Cu2S4W, atomically thin sheet, +2% in-plane uniaxial strain perpendicular to the shortest lattice vector; PBEsol; IP: 5.71 eV
InPd2Sr2 (space group C2/c), biaxial ε∥ = +1.5%, (100) plane; LDA; density of states N(E) averaged over approximately EF ± 0.2 eV: 0.448 states/eV per atom
CdSn2O3 (space group C2/m), +2.4% uniaxial strain along [010]; r2SCAN; electron band mass: 0.47 m_e
CoMnNi6 (space group P4/mmm), sheared by +3% between the [100] and [001] axes; MACE-MPA-0 (machine-learned potential); E_strain: 4.034 meV per atom; shear stress τ: 3.842 GPa
ScBa2TaO6 (space group P4/mmm), P4/mmm order with 33% unlike pairs; PW91; volume per atom: 14.3 Å^3/atom
Ge2PdPt5Si (space group Amm2), +1.5% [010] uniaxial strain; r2SCAN; density of states N(E) averaged over approximately EF ± 0.2 eV: 0.211 states/eV per atom; E_strain: 1.151 meV per atom; uniaxial stress (+ tensile, − compressive): 1.712 GPa
Al2AsP (space group R3m); mBJ; electron band mass: 0.37 m_e
C3SiTa4 (space group P6_3/mmc); PBEsol; volume per atom: 12.2 Å^3/atom
CaMnO6SrTi (space group Pmmm), biaxial ε∥ = +0.75%, (001) plane; PBEsol; longest Ti–neighbour distance in the first coordination sphere: 1.933 angstrom; strain component in the direction normal to (001): -0.488 %
tetragonal BiOBr (space group P4/nmm), +2.4% biaxial strain in the (001) plane, other dimensions held; HSE06@PBE; calculated band gap Eg: 2.91 eV [measured: unstrained BiOBr (matlockite (PbFCl type), P4/nmm): band gap 2.8 eV (approximate)]
rock-salt NTb, -1.6% [111] uniaxial strain; PBE; volume per atom: 14.6 Å^3/atom [measured: unstrained NTb (Fm-3m): volume 15.01 Å³/atom (diffraction)]
Al2Ga3N5 (space group R3m); PBEsol; formation enthalpy: -0.92 eV atom⁻¹